First-principles data

formula; space group; observed; theory; remark; result
Na2PtTe3; C2/m, no. 12; -; hybrid DFT (HSE06); -; "calculated least direct gap 1.13 eV; calculated band gap with spin-orbit coupling 0.43 eV"
SmTiO2N; Pc, no. 7; -; hybrid DFT (HSE06); 4f levels left out; calculated least direct gap 3.18 eV
potassium lanthanum sulfide; R-3m, no. 166; -; hybrid DFT (HSE06); -; calculated least direct gap 3.79 eV
Sc3AsS3; Pm-3m; -; hybrid DFT (HSE06); -; "calculated least direct gap 0.49 eV; calculated band gap with spin-orbit coupling 0.42 eV"
K2CuH3; P21/c; -; DFT (r2SCAN); -; calculated least direct gap 1.81 eV
bismuth sulfide iodide; P-3m1, no. 164; BiSI (Pnma): smallest direct gap 1.63 eV (room-temperature photoluminescence peak); hybrid DFT (HSE06); -; calculated least direct gap 2.07 eV
In2Te5(I); Cc; -; r2SCAN+rVV10; -; calculated least direct gap 1.28 eV
MgHfN2; R-3m, no. 166; -; DFT-PBEsol; -; calculated least direct gap 2.24 eV